DFT results

beta-silicon carbide, La dopant on a C site (La(C))
functional: HSE06
distance from the La atom to its nearest neighbour, Si (charge +5): 2.63 Å
displacement of the La atom from the lattice site (charge +5): 0.30 Å
distance from the La atom to its nearest neighbour, C (charge +4): 2.63 Å
displacement of the La atom from the lattice site (charge +4): 0.55 Å
distance from the La atom to its nearest neighbour, Si (charge +3): 2.52 Å
displacement of the La atom from the lattice site (charge +3): 0.93 Å

TiSi₂(001) (Strukturbericht C54, clean surface), C atom (bonded to 3 H and Al) of intact adsorbed AlMe2Cl, coverage 0.64 × 10¹⁴ cm⁻²
functional: PBEsol ΔSCF on r2SCAN+rVV10 geometries
remark: its lab check passed, but had no case like this; the thin slab distorts; the surface is metastable, as it has a lower form; at best metastable, as a reacted form is lower
core-level C 1s binding energy (from the Fermi level, calibrated to one measured line): 283.83 eV

H-covered Ge(001)-2×1, reaction C (second layer) + Ge (top layer) → C (top layer) + Ge (second layer) (direct exchange between the top two layers; the two bonded atoms swap places directly, with no adatom or vacancy to help), 2.56 nm² cell
functional: r2SCAN+rVV10
remark: not checked against measurements; a structure isn't fully relaxed; the path was followed in a higher electronic state
activation barrier: 2.69 eV
reverse barrier: 3.61 eV
overall barrier (largest rise from any state to a later one): 2.69 eV

orthorhombic Li₄La₃Ge₄ (Immm, orthorhombic), r²SCAN geometry, a < b < c setting
functional: PBEsol + Boltzmann transport with a constant mean free path
remark: not checked against measurements
transverse orbital magnetoresistance Δρ/ρ (averaged over three axes, with field times mean free path at 100 T nm): 2.7 %
transverse orbital magnetoresistance Δρ/ρ (averaged over three axes, with field times mean free path at 1000 T nm): 61 %
longitudinal orbital magnetoresistance Δρ/ρ (averaged over three axes, with field times mean free path at 100 T nm): 0.97 %
longitudinal orbital magnetoresistance Δρ/ρ (averaged over three axes, with field times mean free path at 1000 T nm): 17 %

gas-phase reaction MoOBr3 + H2 → Mo(O)HBr2 + HBr
functional: ωB97M-V//PBE0-D3(BJ)
remark: not checked against measurements
activation enthalpy at 298 K (one step, from separated reactants): 99.3 kJ/mol
Gibbs energy of activation at 298 K and 1 bar (one step, from separated reactants): 132 kJ/mol
Gibbs energy of activation at 500 K and 1 bar (one step, from separated reactants): 156 kJ/mol
Gibbs energy of activation at 700 K and 1 bar (one step, from separated reactants): 179 kJ/mol

trigonal Y₂CH₂ (P3̄m1, trigonal), structure optimized with r2SCAN
functional: r2SCAN with spin–orbit coupling
mean Fermi velocity: 4.07 ×10⁵ m/s

β-silicon nitride, Mn dopant on a Si site (Mn(Si)), charge +1, spin 1, about Cs symmetry, nucleus: Si with 4 N at 1.72 to 1.77 Å, 3.11 Å from the atom with the most spin, mean of 2 alike
functional: HSE06
net spin on the atom (in its Voronoi cell): 0.007 electrons
net s spin on the atom (in its PAW sphere): 0.001 electrons
net p spin on the atom (in its PAW sphere): 0.004 electrons
net d spin on the atom (in its PAW sphere): 0.001 electrons

Zn and Zr co-doped wurtzite AlN (12.5% and 12.5% of cation sites, respectively), σ = 0, monodomain, single SQS configuration, Al₃₆Zn₆Zr₆N₄₈
functional: PBEsol
remark: the same calculation in r2SCAN+rVV10 missed its lab check
piezoelectric constant d33: 14.4 pm/V
piezoelectric constant d31: -5.5 pm/V
piezoelectric constant d15: -3.5 pm/V
piezoelectric constant d33,f of a clamped film (along c): 9.16 pm/V

rutile-based superlattice of TiO₂ and ZrO₂ layered parallel to the (110) plane, 1 and 1 cation planes in turn, stress-free, space group Pc, the ideal rutile cell's axes a ≤ b, single domain at 0 K and fixed strain
functional: LDA
remark: the same calculation in r2SCAN+rVV10 missed its lab check; the cell is polar, so this may be a frozen ferroelectric's response; undoped rutile TiO2 comes out much too soft
mean static permittivity: 79.2
static permittivity normal to the layers: 52.8
static permittivity along a: 43.1
static permittivity along b: 43.1
static permittivity along c: 152

monoclinic zirconium dioxide (P2₁/c, monoclinic), Rh dopant on a Zr site (Rh(Zr)), μ_tot(q = -2) = 1 μB, μ_tot(q = -3) = 0 μB
functional: HSE06
remark: one charge is never the lowest (negative U); the host also self-traps holes; such values missed their lab check
emission width at 0 K (hole capture at charge -3): 0.49 eV

cubic boron arsenide (F4̄3m, cubic), H dopant on an As site (H(As)), 1×10²⁰ defects per cm³ in the -1 charge state, 1 unpaired spin each, H displaced from the lattice site, without phonon-carrier scattering
functional: r2SCAN + T-matrix and Boltzmann transport
remark: this method missed its lab check on dopants that give free carriers; leaves out scattering by the defect's spin or reorientation
lattice thermal conductivity at 300 K (with only the defect's mass change): 215 W/(m K)
lattice thermal conductivity at 300 K (with only the defect's force-constant change): 98.3 W/(m K)

cubic hafnium mononitride (HfN) (Fm3̄m, cubic), Au dopant on a Hf site (Au(Hf)), Δμ_i ≤ 0 and vacancy E_f ≥ 0 as the only bounds on the rich limits, no limits from other compounds
functional: RPBE on r2SCAN geometries
remark: not checked against measurements
solution energy (Hf-rich, Au from bulk Au): 5.12 eV
solution energy (N-rich, Au from bulk Au): 4.36 eV

gaseous CoFCl2, name: dichlorofluorocobalt
functional: ωB97M-V without VV10//ωB97X-D3(BJ)
remark: not checked against measurements
mean static electronic polarizability: 9.37 Å³

the aqueous oxidation of the Si-Ge bond of SiH2(OH)-Ge(GeH3)3 (a cluster model of SiGe) by H2O2, 3 further explicit waters, etchant at 1 mol/L, multistep oxidation
functional: B3LYP-D4/C-PCM
remark: this method missed its lab check; ωB97M-V's barriers for Ge and SiGe are far above those from measured etch rates
Gibbs energy rise at 25 °C (between the two points that set ωB97M-V's barrier): 78.0 kJ/mol

pristine (100) surface of TiN, inhibitor layer of butylamine (bound by BuNH2 → C4H10N* + ½ H2), 1.78 nm² supercell
functional: r2SCAN+rVV10
remark: this method missed its lab check on layers' densities and losses
reaction energy per added molecule (from 0 to 0.6 per nm²): -0.93 eV
reaction energy per added molecule (from 0.6 to 1.1 per nm²): -0.94 eV
reaction energy per added molecule (from 1.1 to 1.7 per nm²): -1.12 eV
reaction energy per added molecule (from 1.7 to 2.2 per nm²): -1.04 eV
reaction energy per added molecule (from 2.2 to 3.4 per nm²): -0.96 eV
reaction energy per added molecule (from 3.4 to 3.9 per nm²): -0.94 eV

O vacancy with one extra F atom near the interface between (001)-oriented bixbyite In₂O₃ and an amorphous Al₂O₃ overlayer, 1.2 Å deep in a-Al₂O₃, measured from interface 1
functional: HSE06
remark: one site in one model; a lower structure may be missing; not checked against measurements
binding energy (positive if bound) relative to interstitial F 5.2 Å into the amorphous Al2O3 (Fermi level at the VBM of bixbyite In2O3): 0.60 eV
binding energy (positive if bound) relative to interstitial F 5.2 Å into the amorphous Al2O3 (Fermi level at mid-gap of bixbyite In2O3): 1.95 eV
binding energy (positive if bound) relative to interstitial F 5.2 Å into the amorphous Al2O3 (Fermi level at the CBM of bixbyite In2O3): 1.95 eV

antipolar orthorhombic (Pbca) ZrO₂ doped with 6.25 cat.% Be, charge-compensated by oxygen vacancies on 3.12% of the O sites, cell and ions relaxed to zero stress, single Zr₃₀Be₂O₆₂ SQS cell
functional: LDA
remark: not checked against measurements
shortest edge of the pseudocubic cell: 5.004 Å
middle edge of the pseudocubic cell: 5.051 Å
longest edge of the pseudocubic cell: 5.175 Å

*SiF₂I → *SiFI + *F on CoSi₂(111) (Si-terminated)
functional: RPBE//rev-vdW-DF2
remark: not checked against measurements
reaction energy (each species adsorbed separately): 0.32 eV

gaseous WI, name: tungsten monoiodide
functional: CCSD(T)//ωB97X-D3(BJ)
remark: not checked against measurements; includes a large, rough spin-orbit shift; probably a little low, as the bonds to iodine come out too short
vertical electron affinity: 1.67 eV

a-InGaZnO₄ obtained at a quenching rate of 270 K ps⁻¹, O atom (bonded to 1 In, 1 Ga and 1 Zn; 3.84 Å from the defect) at an O vacancy holding one H (charge +1; as H on metal; the missing O was bonded to 2 In and 2 Zn; nearest metals In at 1.9 Å, In at 2.4 Å, Zn at 2.8 Å, Zn at 2.8 Å and Zn at 3.0 Å)
functional: HSE06 on r2SCAN geometries
remark: such values missed their lab check; a learned potential made the glass
quadrupole coupling C_Q of ¹⁷O: 4.71 MHz

Si-doped monoclinic ZrO₂ (space group P21/c), 6.25% of cation sites, with the dopants filling adjacent cation planes one after another normal to the b axis of the polar phase, no applied stress or strain, modeled with a Zr₃₀Si₂O₆₄ cell
functional: HSE06 on r2SCAN+rVV10 geometries
remark: not checked against measurements; the monoclinic phase is strongly distorted
highest filled level relative to the polar Pca21 phase's (aligned at the anions): -0.03 eV
lowest empty level relative to the polar Pca21 phase's (aligned at the anions): 0.03 eV

trigonal YAl₂Si₂ (P3̄m1, trigonal)
functional: r2SCAN
lattice constant a: 4.179 Å
lattice constant c: 6.616 Å
lab value: a = 4.195, c = 6.581 Å (diffraction)

amorphous phase of In-Ga-Zn-O with 2:1:2 cation stoichiometry, Ga atom (bonded to 5 O; 3.61 Å from the defect) at an O vacancy (charge +2; the missing O was bonded to 2 In and 1 Zn; nearest metals In at 2.1 Å, In at 2.4 Å, Zn at 2.7 Å, Ga at 3.1 Å and Zn at 3.4 Å)
functional: LAK on r2SCAN geometries
remark: such values missed their lab check; a learned potential made the glass
quadrupole coupling C_Q of ⁷¹Ga: -16.7 MHz

Ca and Zr co-doped wurtzite AlN (8.33% and 8.33% of cation sites, respectively), σ = 0, monodomain, single SQS configuration, Al₄₀Ca₄Zr₄N₄₈
functional: r2SCAN+rVV10
remark: not checked against measurements
elastic constant C11: 327 GPa
elastic constant C12: 139 GPa
elastic constant C13: 117 GPa
elastic constant C33: 288 GPa
elastic constant C44: 99 GPa